DFT results

When H-form P<sub>4</sub>O<sub>10</sub> is calculated with HSE06 (remark: it relaxed far from the starting structure), the calculated least direct gap is 7.81 eV.

When Bi<sub>2</sub>MnTe<sub>4</sub> (R-3m) is calculated with vdW-DF-cx (remark: without LO-TO splitting), the highest zone-center phonon frequency is 150 cm-1.

In the lab, ZrFe2 (Fd-3m) shows a bulk modulus of 148.2 GPa (C15, 0.9% porosity, ultrasonic velocities). When C15 ZrFe<sub>2</sub> is calculated with rev-vdW-DF2, the bulk modulus is 163 GPa.

When CdCr2S4 (Fd-3m) is measured, the ordered moment is 3 μB (normal cubic spinel, single crystal, for Cr, 2 K, SQUID magnetometry). We ran PBE+D3 on CdCr<sub>2</sub>S<sub>4</sub> thiospinel (remark: D3 may have made this false) and found that its spin moment of Cr is 2.68 μB.

Experimentally, MgAl2O4 (Fd-3m) has a C44 of 154.8 GPa (spinel, single crystal, MHz ultrasonics). We ran optB88-vdW on MgAl2O4 spinel (Fd-3m) and found that its elastic constant C33 is 265 GPa, its elastic constant C44 is 145 GPa and its elastic constant C66 is 145 GPa.

Experimentally, Mo2C (Pbcn) has a = 4.733, b = 6.029, c = 5.205 Å (orthorhombic beta phase, 300 K, Pbcn setting, powder XRD, on the paper's own axes). When Mo<sub>2</sub>C (Pbcn) is calculated with HSE06, the lattice constant a is 4.741 Å, the lattice constant b is 5.986 Å and the lattice constant c is 5.144 Å.

Measurements on CdP4 (P21/c) find a = 5.27, b = 5.19, c = 7.66 Å (X-ray diffraction, on the paper's own axes). We ran r2SCAN on CdP<sub>4</sub> (P2<sub>1</sub>/c) and found that its lattice constant c is 7.669 Å and its cell angle β is 99.51 degrees.

Experiment gives Sb2S3 (Pnma) a smallest direct gap of 1.72 eV (single crystal, optical absorption). When stibnite Sb2S3 (Pnma) is calculated with LDA, the calculated least direct gap is 1.08 eV.

When GdScS3 (Pnma) is measured, a = 7.036, b = 9.457, c = 6.383 Å (diffraction, on the paper's own axes). When GdScS<sub>3</sub> (Pnma) is calculated with HSE06, the lattice constant a is 7.041 Å, the lattice constant b is 9.522 Å and the lattice constant c is 6.422 Å.

We ran PBE0 on C15 TaCo<sub>2</sub> and found that its spin moment of Co is 1.94 μB.

When PbSe (Fm-3m) is measured, the zone-centre LO phonon is 133 cm⁻¹ (NaCl type, 300 K). When clausthalite (PbSe) is calculated with PBE0, the highest phonon at Γ with LO-TO splitting is 151 cm⁻¹ and the LO phonon at Γ is 151 cm⁻¹.

Experiment gives K2SO4 (Pnma) a shear modulus of 17.4 GPa, a Young's modulus of 44.1 GPa and a Poisson's ratio of 0.27. When K<sub>2</sub>SO<sub>4</sub> (Pnma) is calculated with rVV10, the isotropic shear modulus is 19.2 GPa, the isotropic Young's modulus is 49.1 GPa, the isotropic Poisson's ratio is 0.279, the elastic constant C11 is 69.1 GPa, the elastic constant C12 is 25.1 GPa and the elastic constant C13 is 23.1 GPa.

Measurements on HgSe (F-43m) find a Debye temperature of 153 K (sphalerite, 0 K). We ran AM05 on tiemannite (HgSe) and found that its longitudinal speed of sound is 2.95 km/s, its transverse speed of sound is 1.40 km/s and its Debye temperature is 150 K.

As measured, HgCl2 (Pnma) has a = 12.776, b = 5.986, c = 4.333 Å (on the paper's own axes). We ran PBEsol on HgCl<sub>2</sub> (Pnma) (remark: it relaxed far from the starting structure) and found that its lattice constant a is 13.637 Å, its lattice constant b is 6.177 Å and its lattice constant c is 4.007 Å.

When zircon-type HoPO<sub>4</sub> is calculated with SCAN (remark: 4f levels left out), the calculated least direct gap is 6.87 eV.

In the lab, CsPbCl3 (Pm-3m) shows a volume of 35.22 Å³/atom (diffraction). When cubic CsPbCl3 (Pm-3m) is calculated with PBEsol, the volume is 35.5 Å³/atom.

When KMgF3 (Pm-3m) is measured, the bulk modulus is 75.1 GPa (adiabatic). When perovskite KMgF3 (Pm-3m) is calculated with HSE06, the bulk modulus is 73 GPa.

When InVO4 (Cmcm) is measured, the volume is 13.53 Å³/atom (diffraction). When InVO4 (Cmcm) is calculated with BEEF-vdW, the volume is 14.3 Å³/atom.

We ran optB86b-vdW on HoAu<sub>3</sub> (Pmmn) and found that its formation energy is -0.77 eV/atom.

When SrMg<sub>3</sub>SiN<sub>4</sub> (I4<sub>1</sub>/a) (on the r2SCAN structure) is calculated with r²SCAN0, the calculated least direct gap is 5.19 eV.

As measured, Li2GeO3 (Cmc21) has a static permittivity of 9.5. When Li2GeO3 (Cmc21) is calculated with r²SCAN+D4, the static dielectric constant is 6.3.

When EuBiW<sub>2</sub>O<sub>9</sub> (Pnma) is calculated with BLYP, the spin moment of Eu is 6.00 μB.

We ran r²SCAN+U on Ba<sub>2</sub>YCu<sub>4</sub>O<sub>8</sub> (Cmmm) and found that its formation energy is -1.92 eV/atom.

We ran rVV10 on MgNi3C (Pm-3m) and found that its volume is 11.3 Å³/atom.

In the lab, ZrS3 (P21/m) shows a = 5.12, b = 3.62, c = 8.98 Å (powder X-ray diffraction, on the paper's own axes). When ZrS<sub>3</sub> (P2<sub>1</sub>/m) is calculated with rev-vdW-DF2, the lattice constant a is 5.133 Å, the lattice constant b is 3.626 Å, the lattice constant c is 8.993 Å and the cell angle β is 97.14 degrees.

We ran mBJ on Mg2Pb (Fm-3m) (on the r2SCAN structure) and found that its calculated least direct gap is 0.69 eV.

When sylvanite AgAuTe<sub>4</sub> is calculated with vdW-DF2 (remark: the same as without the splitting, since it is a metal in vdW-DF2), the highest phonon at Γ with LO-TO splitting is 139 cm⁻¹.

In experiments on NbFe2 (P63/mmc), the formation enthalpy is -11.1 kcal/mol, or -0.16 eV/atom (298 K). When C14 Laves phase NbFe<sub>2</sub> is calculated with BLYP, the formation energy is -0.12 eV/atom.

In the lab, KMnF3 (Pm-3m) shows an ordered moment of 5.1 μB (perovskite, for Mn, neutron diffraction). When cubic perovskite KMnF3 (Pm-3m) is calculated with r2SCAN, the spin moment of Mn is 4.20 μB.

Measurements on BaMn2Sb2 (I4/mmm) find a Debye temperature of 207 K (tetragonal ThCr2Si2-type, calorimetric, PPMS calorimetry). We ran SCAN on BaMn2Sb2 (I4/mmm) and found that its longitudinal speed of sound is 3.31 km/s, its transverse speed of sound is 1.85 km/s and its Debye temperature is 200 K.

When LaPt (Cmcm) is measured, a = 3.974, b = 11.037, c = 4.558 Å (on the paper's own axes). When LaPt (Cmcm) is calculated with revPBE+D3, the lattice constant a is 3.906 Å, the lattice constant b is 10.965 Å and the lattice constant c is 4.515 Å.

In the lab, SnO2 (P42/mnm) shows a volume of 11.92 Å³/atom (diffraction). We ran PET-OMATPES (a learned potential that was trained on r²SCAN), at its own relaxed structure and not DFT's on cassiterite (SnO<sub>2</sub>) and found that its volume is 12.1 Å³/atom.